1. full-Heusler YPd₂Sb, compare: elements: RPBE V_0 (RPBE) 20.38 A^3/atom, energy of formation E_f at the RPBE level -0.836 eV atom⁻¹
2. K₃Ta(O₂)₄ (I-42m, no. 121), compare: mixture: RPBE V_0 (RPBE) 17.59 A^3/atom, energy of formation E_f at the RPBE level -1.322 eV atom⁻¹
3. tetragonal PtO, compare: mixture: RPBE V_0 (RPBE) 13.58 A^3/atom, energy of formation E_f at the RPBE level -0.124 eV atom⁻¹ [experiment: volume = 12.34 Å³/atom (diffraction), formation enthalpy = -71.18 kJ/mol (298 K)]
4. delta-TaN (Fm-3m, no. 225), compare: structure: RPBE V_0 (RPBE) 10.93 A^3/atom, energy of formation E_f at the RPBE level -0.643 eV atom⁻¹ [experiment: TaN (P6/mmm): volume = 11.31 Å³/atom (diffraction); TaN (phase not stated): formation enthalpy = -58.2 kcal/mol (298 K)]